Calculated properties

Calculations on AlSb (space group Cmcm, #63) with SG4 yield a DOS near EF (about ±0.2 eV) of 0.321 states/eV per atom and an avg. Fermi velocity vF of 8.979 10⁵ m/s.
Calculations on CdBiO2F (space group P21/m) with HSE06+D3 yield a mass density of 7.496 g/cm³, a nearest-neighbor distance averaged over all atoms of 2.126 Å, a lattice parameter along the a axis of 5.339 Å, a lattice parameter b of 4.099 Å, a c lattice constant of 7.553 Å and a β (conventional cell) of 93.52 deg.
Calculations on La2Ni3MnPb4 (space group P-4m2) with DFT (PBEsol) (remark: not the ground state; doubtful) yield a spin polarization ratio near the Fermi energy of -4.15 %.
With r2SCAN meta-GGA, we obtain for La3Rh4Ge4 (space group Immm, #71) a mean atomic volume of 20.5 A^3/atom.
With HSE06 hybrid DFT, we obtain for ScBiS3 (space group R3c) (-2% biaxial strain in the (0001) plane) a calculated direct band gap of 2.365 eV, an elastic strain energy of 6.929 meV/atom and an average in-plane normal stress (+ tensile, − compressive) of -2.252 GPa.
Calculations on Sr2TeSe2 (space group I4/mmm, #139) (under 2 GPa pressure) with HSE06 hybrid DFT yield a lattice parameter along the a axis of 4.254 Å, a c lattice constant of 16.29 Å, a mass density of 5.190 g/cm³, a nearest-neighbor distance averaged over all atoms of 2.911 Å, a minimum first-shell distance around Te of 2.804 Å and a largest Te–ligand distance in the first coordination shell of 2.804 Å.
With HSE06 hybrid DFT, we obtain for BiTaO4 (space group I41/amd, #141) a formation energy of -2.13 eV atom⁻¹.
Calculations on ZrSnSe2S2 (space group P-4) (+1.6% biaxial strain in the (110) plane) with GLLB-SC (remark: doubtful) yield a direction-averaged hole mass mh (harmonic mean) of 1.761 m_e.
With r²SCAN+D3(BJ), we obtain for Sb2Sc2Se3Te3 (space group R3m) (-1.5% biaxial strain in the (0001) plane) a mean atomic volume of 27.3 A^3/atom.
With r2SCAN meta-GGA, we obtain for Cu4AlGa3O8 (space group P1) a lattice parameter along the a axis of 5.321 Å, a lattice parameter b of 5.396 Å, a c lattice constant of 6.474 Å, a mass density of 5.524 g/cm³ and a nearest-neighbor distance averaged over all atoms of 1.856 Å.
With r2SCAN meta-GGA, we obtain for CrAs2 (space group Pnn2, #34) (under 2.5 GPa pressure) a largest local magnetic moment (spin contribution) of 2.732 μB.
With PET-OMat-S+D3(BJ) (machine-learned potential), we obtain for MgZn3Se2Te2 (space group Pmm2, #25) a Hill shear modulus of 20.64 GPa, a modulus of elasticity (Hill average) of 54.57 GPa, a Poisson's ratio (Voigt–Reuss–Hill average) of 0.322, a longitudinal sound velocity vl (polycrystalline) of 3.966 km/s, a S-wave velocity of the polycrystalline material of 2.031 km/s and a Debye temperature from elastic constants of 227.8 K.
With GLLB-SC, we obtain for Sr2Ca2MgCdP4 (space group Cm, #8) a calculated direct band gap of 2.641 eV.
With DFT-LDA, we obtain for Mo4Ir3Ni3 (space group P3m1, #156) a calculated energy gap of 0.00 eV.
With r²SCAN+D3(BJ), we obtain for C4H8N2S4 (space group C2/m, #12) (remark: without LO-TO splitting) an ω_max(Γ) of 3231 cm^-1.
With G0W0+BSE, we obtain for tetragonal BiOBr (space group P4/nmm) (-1.5% biaxial strain in the (001) plane) a reflectance (589 nm) of 20.19 % and a n at 589 nm of 2.632. Measurements on BiOBr (layered BiOBr, P4/nmm) find a refractive index of 2.2 (nanostructure, at 1550 nm, in the basal plane, spectral ellipsometry).